Simulation summary

When Ag3 Cu3 Sn2 (space group #6) is calculated with DFT (LDA), the density of states within about 0.4 eV of the Fermi level is 0.260 states/eV per atom.

We ran PBE0 on the point defect N_{O} (site 5 of 6) in ordered Sn0.5Si0.5O2 (space group #3) (4.17% N doping) and found that its theoretical gap between filled and empty levels is 3.513 eV, its net spin moment of the cell is 1 μB and its largest spin moment on one atom is 0.600 μB.

We ran DFT (PBEsol) on In1 Ti1 (space group #74) and found that its volume is 19 Å³ per atom.

When the point defect Ga_{Cd} (next to 4 S) in ordered CdS0.5Se0.5 (space group #156) (25% Ga doping) is calculated with DFT (PBEsol), the theoretical gap between filled and empty levels is 0.000 eV.

When C2 Hf1 Si1(11-20) surface (space group #160) (film 9.8 angstroms in thickness) is calculated with DFT (PBEsol), the theoretical smallest direct gap is 0.961 eV.

We ran PBEsol+D3(BJ) on NaLiH2 (space group P4/mmm) and found that its shear modulus (Hill average) is 31.41 GPa, its Young's modulus (Hill average) is 71.21 GPa and its energy of mixing from LiH and NaH in the Fm-3m structure is 71.75 meV/atom.

When a free-standing 2D crystal of Bi1 C6 P2 V3 is calculated with HSEsol (remark: doubtful), the ionization potential is 6.4 eV.

We ran DFT (PBEsol) on the point defect Ba_{La} in Cu2 La1 Sb4 Y1 (space group #99) (sublattice concentration 1/4) (remark: doubtful) and found that its substitution energy is 1.0 eV.

We ran MACE-MPA-0 (machine-learned potential) on silicon carbide(010) surface (space group #8) (film 8.4 angstroms in thickness) and found that its surface energy is 1.1 J/m². As measured, SiC (hexagonal, P63mc) has a mean surface energy of 3 J/m².

We ran SevenNet-l3i5 (machine-learned potential) on ordered Si0.5Sn0.25Ge0.25 (space group #8) and found that its energy of mixing from SiSn and SiGe in the P63mc structure is 48.53 meV/atom.

When the point defect Mg_{Ag} (site 1 of 3) in Ag3 Br1 Cl5 Li3 (space group #156) (sublattice concentration 1/9) is calculated with DFT (PBE), the theoretical widest gap near the Fermi level is 1.521 eV and the theoretical gap between filled and empty levels is 0.000 eV.

When ordered Hf0.5Zr0.5GeS (space group #99) is calculated with DFT (r2SCAN) (remark: doubtful), the density of states within about 0.4 eV of the Fermi level is 0.178 states/eV per atom.

When Sn2S3Se (space group P1) is calculated with DFT (r2SCAN), the volume is 30 Å³ per atom.

We ran DFT (PBE) on a free-standing 2D crystal of β-gallium(II) sulfide (space group #194) (3 monolayers) and found that its electron affinity is 4.0 eV.

We ran PBE+D3(BJ) on the (0001) surface plane of low quartz (silica) (film 9.1 angstroms in thickness) (remark: doubtful: it includes the strain energy of another functional's geometry) and found that its surface energy is 2.4 J/m². In experiments on SiO2 (quartz, P3121), the mean surface energy is 0.78 J/m² (powder).

When the neutral point defect Ni_{Ta} in Ni4 Ta1 Ti1 (space group #216) (supercell size: 24 atoms) is calculated with vdW-DF-C09, the density of states within about 0.4 eV of the Fermi level is 1.123 states/eV per atom, the net spin moment of the cell is 0.018 μB and the largest spin moment on one atom is 0.003 μB.

When hexagonal tungsten disilicide(0001) surface (space group #180) (film 13.3 angstroms in thickness) is calculated with hybrid DFT (HSE06), the theoretical band gap is 0.0 eV. When WSi2 (hexagonal, P6222) is measured, the band gap is 0.4 eV (film, from temperature dependence of resistivity, resistivity versus temperature).

We ran DFT (PBEsol) on Al5 Cu3 Ru2(110) surface (space group #12) (film 7.9 angstroms in thickness) and found that its surface energy is 1.9 J/m².

When cubic zinc indium sulfide is calculated with DFT (r2SCAN), the volume is 22 Å³ per atom. Measurements on it find a volume of 21.21 Å³/atom (diffraction).

When NiAs-type lanthanum monoiodide(11-20) surface (film 4.0 angstroms in thickness) is calculated with DFT (PBE) (remark: doubtful: the cell's symmetry or starting geometry may have kept it from a lower structure), the surface energy is 0.6 J/m².

When a free-standing 2D crystal of ordered W0.5Mo0.5O2Br2 (space group #6) (1L) is calculated with HSE06@PBE, the electron affinity is 5.4 eV.

When Al1 As3 Ga1 In1(11-20) surface (space group #156) (film 6.2 angstroms in thickness) is calculated with PBEsol+D3, the electron affinity is 4.9 eV.

When RuPt (space group P4/mmm) (under -1.6% of biaxial strain in the (001) plane) is calculated with DFT (PBEsol), the density of states within about 0.4 eV of the Fermi level is 1.271 states/eV per atom.

When the point defect Bi_{S} (next to 1 Ta and 2 W) in ordered Ta0.5Nb0.5WS4 (space group #25) (12.5% Bi doping) is calculated with DFT (LDA), the density of states within about 0.4 eV of the Fermi level is 0.399 states/eV per atom.

We ran DFT (PBEsol) on N6 Nb2 Ta3 V1 (space group #157) and found that its density of states within about 0.4 eV of the Fermi level is 0.159 states/eV per atom and its energy of mixing from Ta2NbN3 and V2NbN3 in the P-62m structure is 1.212 meV/atom.

We ran PET-OMAD-S (machine-learned potential) on As1 Au1 Ga1 P1 (space group #160) and found that its energy of formation is 0.0 eV per atom.

We ran GFN1-xTB (tight binding) on InGaN2 (space group Pmn21) and found that its shear modulus (Hill average) is 38.11 GPa, its Young's modulus (Hill average) is 99.72 GPa, its Poisson's ratio (Hill average) is 0.308, its Vickers hardness (empirical estimate) is 5.755 GPa, its longitudinal speed of sound in a polycrystal is 4.819 km/s and its transverse speed of sound in a polycrystal is 2.537 km/s.

When ordered Al2.5In0.5NP2 (space group #6) is calculated with MACE-MPA-0 (machine-learned potential), the volume is 18 Å³ per atom.

When Cd2SO (space group P4/mmm) is calculated with DFT (LDA) (remark: doubtful), the density of states within about 0.4 eV of the Fermi level is 0.041 states/eV per atom.

When Ni1 Si1 V1(110) surface (space group #216) (film 7.8 angstroms in thickness) is calculated with DFT (PBE) (remark: doubtful), the density of states within about 0.2 eV of the Fermi level is 0.614 states/eV per atom, the largest spin moment on one atom is 0.000 μB and the spin polarisation near the Fermi level is -14.08 %.

We ran MACE-MPA-0 (machine-learned potential) on Au1 Ni2 Sn1 (space group #63) and found that its energy of formation is -0.1 eV per atom.

When Zr3Si3N8 (space group R-3m) is calculated with PET-OMat-S (machine-learned potential), the volume is 11 Å³ per atom.